Computed values

When a neutral Al-site vacancy (VAl) (site 2 of 6) in Al6 As5 Ga1 Sb2 (Cm) (supercell of 42 atoms) is calculated with r²SCAN (remark: doubtful: the moment doesn't fit the electron count, so bands are partly filled on this k-mesh), the net spin moment of the cell is 0.518 μB and the largest spin moment on one atom is 0.150 μB.
We ran GGA-PBE on a B atom occupying a C lattice site (BC) (site 2 of 2) in C1 N1 Zr2 (P-3m1) (1-in-9 replacement) and found that its lattice constant a is 3.302 Å, its lattice constant c is 16.15 Å, its mean distance from the doped site to its 6 nearest neighbours is 2.374 Å and its change in volume per atom is 0.616 %.
We ran GGA-PBEsol on Cs2HfS3 (P21/m) and found that its lowest optical phonon at the zone centre (negative if imaginary) is 42.12 cm⁻¹.
We ran r²SCAN on Ge1 O4 Ti1 (Cmmm) and found that its theoretical smallest direct gap is 1.703 eV.
When a neutral S-site vacancy (VS) in a sheet of S1 Te1 W1 (supercell of 36 atoms) is calculated with GGA-PBE, the theoretical widest gap near the Fermi level is 0.821 eV and the theoretical gap between filled and empty levels is 0.821 eV.
We ran PBE+D3(BJ) on a sheet of S2 W1 (P63/mmc) (4-layer slab) and found that its ionization energy is 5.1 eV. When S2 W1 (R3m) is measured, the ionisation energy is 5.74 eV (film, 1 layer).
We ran LDA on B20 NiSi(001) surface (9.0 Å slab) and found that its work function is 5.0 eV. Experiment gives NiSi (Pnma) a work function of 4.82 eV.
We ran GGA-PBEsol on a neutral C-site vacancy (VC) (next to 6 Ta) in C2 Ta3 W1 (P3m1) (supercell of 24 atoms) and found that its mean outward shift of the defect site's first shell of neighbours is 0.019 Å and its largest shift of a host atom is 0.026 Å.
We ran GGA-PBE on the (110) surface of half-Heusler NbRuSb (F-43m) (8.7 Å film) (remark: doubtful: the gap is so narrow that the bands may be crossed or inverted) and found that its theoretical smallest direct gap is 0.230 eV.
We ran PET-OMAD-S (machine-learned potential) on wurtzite MgTe (P63mc) and found that its volume is 33 Å³/atom. As measured, MgTe (P63mc) has a volume of 33.00 Å³/atom (diffraction).
We ran GGA-PBEsol on Mo1 W1 (Cmmm) and found that its lattice constant a is 3.141 Å, its lattice constant b is 4.449 Å, its lattice constant c is 4.450 Å, its density is 14.94 g/cm³, its mean distance to the nearest neighbour is 2.723 Å and its shortest distance between two atoms is 2.723 Å.
When a neutral S-site vacancy (VS) in Co3 S2 Sn2 (R-3m) (pure-element reservoirs, 28-atom supercell) is calculated with PET-OMat-S (machine-learned potential), the defect formation energy is 2.4 eV.
We ran r2SCAN+rVV10 on Sb2 Th1(100) surface (P4/nmm) (4.4 Å slab) and found that its density of states within about 0.2 eV of the Fermi level is 0.432 states/eV per atom.
When Al2 Cu1 Ir1(10-10) surface (P63mc) (10.8 Å slab) is calculated with GGA-PBE (remark: doubtful: it includes the strain energy of another functional's geometry), the surface energy is 1.9 J/m2.
When a sheet of Hf2 S1 Se3 (C2/m) (3-layer slab) is calculated with r²SCAN, the electron affinity is 5.1 eV.
When Al1 Ga1 In3 Sb5(11-20) surface (R3m) (4.5 Å slab) is calculated with GGA-PBE, the ionization energy is 4.9 eV.
When Co3 Fe1(110) surface (Pmmm) (8.0 Å slab) is calculated with GGA-PBE, the density of states within about 0.2 eV of the Fermi level is 1.056 states/eV per atom, the spin polarisation near the Fermi level is -58.26 % and the largest spin moment on one atom is 2.628 μB.
When rutile SnO2(001) surface (4.9 Å slab) is calculated with optB86b-vdW, the electron affinity is 6.0 eV. Measurements on SnO2 (P42/mnm) find an electron affinity of 4.8 eV.
When a neutral interstitial H atom (H_i) in Ge1 Nb1 Si3 Ti3 (Pm) (pure-element reservoirs, 32-atom supercell) is calculated with GGA-PBE (remark: doubtful: it includes the strain energy of another functional's geometry), the defect formation energy is 0.3 eV.
We ran LDA on rhombohedral Al4C3(11-20) surface (5.0 Å slab) (remark: doubtful: it includes the strain energy of another functional's geometry) and found that its surface energy is 2.2 J/m2.
We ran PET-OMat-S (machine-learned potential) on a neutral Se vacancy (next to 3 W) in TaWS2Se2 (P3m1) (24-atom cell, from the pure elements) (remark: doubtful: it includes the strain energy of another functional's geometry) and found that its defect formation energy is 3.0 eV.
We ran rev-vdW-DF2 on Ge2 Ir1 Pt1(100) surface (Pmn21) (7.4 Å slab) and found that its work function is 4.9 eV.
We ran HSE06@PBE on a (100) film of Al1 Ga1 O3 (~12 Å thick, indexed on the ordered crystal's axes) and found that its theoretical band gap is 4.7 eV.
When CdBiS2I (C2/m) is calculated with MACE-MPA-0 (machine-learned potential), the volume is 28 Å³/atom.
When Hf1 Pd1 Si1 (Pnma) is calculated with GGA-PBE, the lattice constant a is 6.601 Å, the lattice constant b is 3.894 Å and the lattice constant c is 7.610 Å. Measurements on it find a = 6.57, b = 3.874, c = 7.565 Å (diffraction, on the paper's own axes).
We ran GGA-PBE on C4 Si1 Sn3 (P-43m) and found that its density is 6.095 g/cm³, its mean distance to the nearest neighbour is 2.034 Å, its lattice constant a is 4.902 Å and its mean distance from C to its 4 nearest neighbours is 2.127 Å.
We ran PBE+D3(BJ) on Hf2 Se3 Te3 Zr1 (Cm) and found that its mean spacing of the layers is 6.429 Å.
When Hg4Te3Se (P-43m) is calculated with LDA, the volume is 32 Å³/atom.
When the (110) surface of chalcopyrite CuAlSe2 (I-42d) (3.9 Å film) is calculated with PBE+D3(BJ), the electron affinity is 3.4 eV.
We ran GGA-PBE on B1 SrS(110) surface (10.7 Å slab) and found that its mean distance to the nearest neighbour is 2.945 Å, its distance between the film's outermost nuclei is 8.498 Å and its shortest distance between two atoms is 2.900 Å.
When a sheet of GaSbSe2Te (R3m) (2 layers) is calculated with r2SCAN+D3(BJ) (remark: doubtful: the k-points may have missed a band edge, or a crossing of bands), the ionization energy is 5.5 eV.
We ran GGA-PBE on a neutral C-site vacancy (VC) (site 1 of 3) in C4 Hf3 Zr1 (Pmmm) (supercell of 32 atoms) and found that its density of states within about 0.4 eV of the Fermi level is 0.198 states/eV per atom.